Simulation summary

[r2SCAN+rVV10] SrCa₂Sn₃N₆ (No. 164): net magnetic moment = 0.00 μB per atom
[r²SCAN] delafossite copper tantalum nitride: density = 9.15 g/cm³, energy above competing phases = 149 meV/atom, cohesive energy = 6.06 eV/atom
[r²SCAN] LiYMgWN₄ (No. 14): static dielectric constant = 11.8
[r²SCAN] YbPdSn₂ (No. 63): volume = 22.6 Å³ per atom [lab value: volume 22.63 Å³/atom (diffraction)]
[r²SCAN] CoPd₂Be₁₅ (No. 156): formation energy = -0.27 eV per atom
[r²SCAN] HfTaC2 (P4/mmm): net magnetic moment = 0.00 μB per atom
[derived from HSE06, and from the Bethe-Salpeter equation (on r2SCAN's bands, from G0W0's gap), with any spin-orbit correction] double perovskite neodymium magnesium titanate: photon energy of the first bright exciton, with its try's spin-orbit shift = 4.70 eV
[HSE06 with spin-orbit coupling where it matters, averaged at 300 K, over all directions] MgSi2C2 (P-6m2): mean hole mass in HSE06 = 0.39 mₑ
[HSE] sillimanite (Al₂SiO₅): calculated least direct gap = 7.23 eV [lab value: band gap 9.1 eV (single crystal, XPS valence edge plus core-level electron energy loss onset)]
[r²SCAN] WRe₈C (No. 31): reflectance at 58.4 nm by TDDFT = 48.1 %, reflectance at 30.4 nm by TDDFT = 0.28 %, depth of absorption at 58.4 nm by TDDFT = 4.2 nm, depth of absorption at 30.4 nm by TDDFT = 31.8 nm
[r²SCAN] Fe2Co7Al2B8 (I-4m2), (114) surface: work function = 5.05 eV
[r²SCAN] Ga₄OSe₄ (No. 8): formation energy = -0.90 eV per atom
[r²SCAN] Ca₅Ga₂O₃N₂ (No. 139): volume = 14.8 Å³ per atom
[PBE0, of the electrons alone, at long wavelengths] Ba7SrCaSi12O15(CN2)6N8 (P1): birefringence = 0.164, refractive index = 1.727
[r²SCAN] LaNb4O6 (P4/mmm): net magnetic moment = 0.00 μB per atom
[r2SCAN+rVV10] sinoite (disilicon dinitride oxide): calculated band gap = 5.58 eV